Computed values

DFT-PBEsol gives RuSiTa [P2$_{1}$/m] an elastic Debye temperature of 398.6 K. In the lab, RuSiTa (orthorhombic TiFeSi type, Ima2) shows a Debye temperature of 296 K (ceramic, calorimetric, low-temperature specific heat).